We ran r2SCAN+rVV10 on InGa3Se5 (I212121) and found that its E_f is -0.60 eV/atom. When the (001) facet of AgHg (Pmma) (slab: large) is calculated with r²SCAN, the DFT-r2SCAN adsorption energy of atomic sulfur is -0.16 eV. We ran a learned potential, on slabs that it relaxed and DFT didn't on Nb31Se4S4 (C2/m) and found that its mean surface energy γ of the equilibrium morphology (slabs relaxed by ML force field, not by DFT) is 1.16 J/m^2, its relative area of the predominant {hkl} family on the equilibrium crystal shape (ECS), from MLIP-optimized slabs without DFT reoptimization is 54 %, its equilibrium morphology flatness from MLFF-optimised slabs without DFT re-optimisation is 2.59, its Wulff shape elongation (MLIP-relaxed slabs, no DFT relaxation) is 1.23 and its sphericity of the equilibrium crystal shape from slabs relaxed with a machine-learning potential rather than DFT is 0.75. When CaHfO3 (Im-3) is calculated with HSE06, the theoretical E_gap is 5.98 eV. When Li4CaZn (P-6m2) is calculated with r²SCAN, the total magnetic moment per atom is 0.00 μ_B/atom. We ran r²SCAN on BaC6 (P63/mmc) and found that its crystallographic density D_x is 4.07 g/cm^3, its energy relative to competing phases is -27 meV atom⁻¹, its cohesive energy per atom is 6.96 eV/atom and its density of states at the Fermi level is 0.21 per eV per atom. We ran r²SCAN on AlZrNbO6 (P321) and found that its volume per atom is 10.8 Å3/atom. When InGaTe2 (Cm) is calculated with r²SCAN, the total magnetic moment per atom is 0.00 μ_B/atom. When MoSiO5 (P212121) is calculated with r2SCAN+U+rVV10, the modulus of rigidity is 57 GPa and the E-modulus is 127 GPa. We ran r2SCAN+rVV10 on Tl16La7UCl40 (Cm) and found that its theoretical E_gap is 1.30 eV. We ran r²SCAN on Sc2CoIrSi2 (Pmc21) and found that its average energy of a set of vacancies is 2.30 eV. When SrSO4 (Cmcm) is calculated with HSE06, the theoretical E_gap is 7.68 eV. When Ta8MoN9 (R3m) is calculated with r²SCAN, the modulus of rigidity is 257 GPa and the E-modulus is 622 GPa. We ran r²SCAN on OsSeS (Pmn21) and found that its crystallographic density D_x is 9.79 g/cm^3, its energy relative to competing phases is 39 meV atom⁻¹ and its cohesive energy per atom is 4.85 eV/atom. When the point defect F_O in YVO4 (I41/amd) is calculated with the study of a defect in HSE06 (on r2SCAN+rVV10's structures), the E_C − E_D of the dopant (HSE06) is 1.48 eV and the ionisation energy of the defect's deepest level with respect to the nearer band edge (HSE06) is 1.48 eV. We ran r²SCAN on Zr2Ru5Ga2 (Cmcm) and found that its bulk modulus K is 211 GPa. When ErCu4Ag (F-43m) is calculated with r²SCAN, the crystallographic density D_x is 10.08 g/cm^3, the energy relative to competing phases is -48 meV atom⁻¹ and the density of states at the Fermi level is 0.56 per eV per atom. When the (101) facet of AgBiF4 (P4/mmm) is calculated with r²SCAN, the surface energy is 0.34 J/m^2. We ran r2SCAN+U on La7Ni8HfO16(O2)8 (P1) (remark: the magnetic order is undecided) and found that its maximum local moment m_max is 1.61 μ_B, its net magnetization is 0.18 T and its lowest energy among non-FM spin configurations, referenced to FM is 1 meV per magnetic atom. We ran HSE06 on W7PoO24 (P1) and found that its total magnetic moment per atom is 0.00 μ_B/atom. We ran derived from HSE06, and from the study of self-trapping (r2SCAN+rVV10, with the carrier's self-interaction removed), with any spin-orbit correction on Li18(AsO5)(AsO4)5 (P1) and found that its theoretical band gap (including any spin-orbit correction) minus the self-trapped hole level depth is 2.33 eV. When NaLi2Al3Sb2Te2Br2 (Pmc21) is calculated with r²SCAN, the ε_∞ (r2SCAN) is 5.42. We ran r²SCAN on Zr9Ga2C6 (P-3m1) and found that its total magnetic moment per atom is 0.00 μ_B/atom. We ran r²SCAN on BaTi9C6O6 (C2/m) and found that its E_f is -2.04 eV/atom. When TiTaC2 (R-3m) is calculated with r²SCAN, the E_f is -0.88 eV/atom. When KGd3O4Br2 (P4/mmm) is calculated with HSE06, the theoretical E_gap is 2.78 eV. When CeOsSi (P4/nmm) is calculated with r²SCAN, the E_f is -0.70 eV/atom. We ran r²SCAN on Fe5Pd (Cmmm) and found that its average energy of a set of vacancies is 1.41 eV. When Ti4Ge7MoF32 (Pm) is calculated with r2SCAN+U+rVV10 (remark: the magnetic order is undecided), the total magnetic moment per atom is 0.09 μ_B/atom. When WB2 (P63/mmc) is measured, the bulk modulus is 349 GPa (powder, ultrasonic). When omega-WB2 is calculated with r²SCAN, the bulk modulus K is 337 GPa. We ran r²SCAN on La2CdO2Se2 (P42/nmc) and found that its volume per atom is 22.3 Å3/atom. We ran PBEsol on ZnHfTe (P4/nmm) and found that its theoretical E_gap is 0.00 eV.